DFT results

compound	space group	functional	ε(0)	expt.
SrThBr6	Pmma	r²SCAN and r²SCAN+rVV10	10	-
GaAlS3	No. 9	r2SCAN	9	-
chalcopyrite CuInS2	-	r2SCAN	12	static permittivity = 10.2 (4.2 K, exciton series in photoluminescence)
Cd3BeSe4	P-43m	r²SCAN and r²SCAN+rVV10	10	-
Mg2CdZnS4	No. 121	r2SCAN	7	-
SrAgSbSe3	No. 11	r²SCAN and r²SCAN+rVV10	107	-
Cs2NbF6	No. 12	PBEsol+U	9	-
MnFe(PO4)2	Pmn21	r²SCAN+U and HSE06	10	-
AgGaSnSe4	No. 82	r²SCAN and r²SCAN+rVV10	10	-
CuBSeS	No. 9	r2SCAN	10	-
BaRh2(P2O7)2	No. 2	r2SCAN	7	-
Pd2OCl2	No. 141	r2SCAN	8	-
Ca4SbPO	I4mm	r2SCAN	20	-
Sr4BiAsO	No. 107	r²SCAN and r²SCAN+rVV10	18	-
YAlIrO6	No. 163	r²SCAN and HSE06	18	-
GaMoO4	No. 109	r²SCAN+U and HSE06	27	-
ZnBeSe2	No. 33	r2SCAN	9	-
Ca3MgMnO6	No. 167	r²SCAN+U and HSE06	14	-
BiTa3(PO4)6	No. 146	r2SCAN	10	-
Cu3TeS3F	No. 160	r2SCAN	14	-
SrAg2S2	No. 141	r2SCAN	12	-
LaTiTaO6	No. 33	r2SCAN	72	LaTiTaO6 (phase not stated): static permittivity = 24.4 (ceramic, microwave frequency)
NiSnO3	No. 161	r²SCAN+U and HSE06	10	NiSnO3 (phase not stated): static permittivity = 10 (ceramic, 293 K, at 1 MHz)
MgZn2As2	No. 164	r2SCAN	29	-